DFT results

orthorhombic NbW₂MoSe₈ (Pmm2, No. 25), +1.5% (010) biaxial strain; PBE+D3(BJ); total energy per atom referenced to zero strain 5.841 meV atom⁻¹; average in-plane stress (tensile positive) 3.122 GPa
trigonal Zn₂SeTe (P3m1, No. 156); PBEsol; longitudinal wave velocity of the polycrystalline aggregate 4.013 km s⁻¹; speed of sound (shear waves, polycrystal) 2.125 km s⁻¹; Debye temperature from elastic wave velocities 241.3 K
rhombohedral ScIn₂AlO₆ (R3, No. 146); PBEsol; compression modulus 184 GPa
monoclinic Sc₃In₂Al₃N₈ (Cm, No. 8), ordered Cm structure with 67% unlike-atom pairs; PBEsol; ρ 5.365 g/cm^3; ⟨d_NN⟩ 2.066 Å; unit-cell parameter a 9.909 Å; unit-cell edge length b 4.407 Å; lattice parameter c 8.842 Å; angle β between the conventional lattice vectors a and c 116.7 deg
orthorhombic LuAlO₃ (lutetium orthoaluminate) (Imma, No. 74); PBEsol; hole conductivity effective mass (directional harmonic mean) 1.121 m₀
trigonal CdZnTe₂ (P3m1, No. 156), +1.6% (0001) biaxial strain; PBE; atomic volume 33.8 Å3/atom
hexagonal SnBeS₂ (P6̄m2, No. 187); HSEsol; theoretical band gap 1.88 eV
monoclinic GeSi₅C₅Sn (Cm, No. 8), applied [100]–[010] shear of +1.2%; PBE; mean density of states in a window of roughly ±0.4 eV centred on E_F 0.090 states/eV per atom
Pb3SnTi2O9 (P4/mmm); B3LYP; theoretical E_g (direct) 3.284 eV
ScTaO4 (Pc), at 3 GPa; vdW-DF-C09 (remark: doubtful); hole conductivity effective mass (directional harmonic mean) 2.427 m₀
orthorhombic In₆AlGaS₈ (Amm2, No. 38), -2.4% (010) biaxial strain; HSE06@PBE; theoretical E_g (direct) 1.421 eV
monoclinic HfTa₂Nb₄N₇ (Cm, No. 8); r2SCAN; atomic volume 11.1 Å3/atom
trigonal CV₂ (P3̄m1, No. 164), +2.25% (0001) biaxial strain; GFN1-xTB (tight binding); atomic volume 11.1 Å3/atom [experiment: unstrained CV2 (Pbcn): volume 10.99 Å³/atom (diffraction)]
alpha-quartz GeO2 (P3221); revPBE; theoretical band gap 3.48 eV [experiment: band gap 6.6 eV (hexagonal, quartz type)]
PtNi6Al (P4/mmm); EAM (force field); atomic volume 11.7 Å3/atom
trigonal HfW₂N₃ (P3̄m1, No. 164); vdW-DF-cx (remark: doubtful: it includes the strain energy of another functional's geometry); heat of formation -0.83 eV atom⁻¹
trigonal InGa₃Te₂Se₂ (P3m1, No. 156); PBE+D3(BJ); Hill-averaged shear modulus G_H 16.67 GPa; Young's modulus E in the Hill approximation 41.70 GPa; elastic stiffness coefficient c11 70.45 GPa; elastic stiffness coefficient c12 20.29 GPa; elastic stiffness coefficient c13 13.61 GPa; elastic stiffness coefficient c33 33.47 GPa
hexagonal Al₃V₃N₈ (P6̄, No. 174); PET-OMat-S (machine-learned potential); atomic volume 12.6 Å3/atom
tetragonal Ho₂CoGa₈ (P4/mmm, No. 123); PBE; heat of formation -0.48 eV atom⁻¹
K2AgGaF6 (Fm-3m), on the lattice of K2AgInF6; PET-OMat-S+D3(BJ) (machine-learned potential); Hill-averaged shear modulus G_H 5.34 GPa; Young's modulus E in the Hill approximation 15.01 GPa; elastic stiffness coefficient c11 36.72 GPa; elastic stiffness coefficient c12 20.88 GPa; elastic stiffness coefficient c44 4.09 GPa; Poisson's ratio (Hill) 0.404
cubic Sr₂ZrTiO₆ (Fm3̄m, No. 225), +2% (111) biaxial strain; r2SCAN; unit-cell parameter a 8.128 Å; ρ 5.079 g/cm^3; ⟨d_NN⟩ 2.153 Å; shortest O–neighbor distance in the first coordination shell 1.973 Å; longest O bond length in the first coordination shell 2.091 Å; lattice strain perpendicular to the (111) planes -1.427 %
TiSTe, 2D sheet, +1.5% in-plane uniaxial strain perpendicular to the shortest lattice vector, other dimensions fixed; revPBE; mean density of states in a window of roughly ±0.2 eV centred on E_F 0.298 states/eV per atom; total energy per atom referenced to zero strain 1.432 meV atom⁻¹; uniaxial stress (tension positive) 0.832 N/m
AgI (F-43m), +3% biaxial strain in the (001) plane; r2SCAN; theoretical band gap 1.75 eV [experiment: unstrained AgI (zincblende, F-43m): band gap 2.8 eV]
rhombohedral Ga₂SbAs (R3m, No. 160); PBEsol (remark: doubtful); mean density of states in a window of roughly ±0.2 eV centred on E_F 0.029 states/eV per atom